Calculated properties

According to r2SCAN+D4, cubic MnV2O4 has a second-order elastic constant C33 of 218 GPa, a second-order elastic constant C44 of 65.7 GPa and a second-order elastic constant C66 of 65.7 GPa.
When GdFe3(BO3)4 (R32) is measured, the volume is 9.87 Å³/atom (297 K, diffraction). At the r2SCAN+U level, huntite-type gadolinium ferroborate shows a volume of 10.1 A^3/atom.
At the GGA-PBE level, cubic perovskite caesium calcium chloride (space group #221) shows a formation energy per atom of -2.33 eV atom⁻¹.
In the lab, CsSnCl3 (Pm-3m) shows a = 5.589 Å (powder XRD). At the PBE+D3 level, cubic CsSnCl3 (space group Pm-3m) shows a lattice parameter a of 5.563 Å.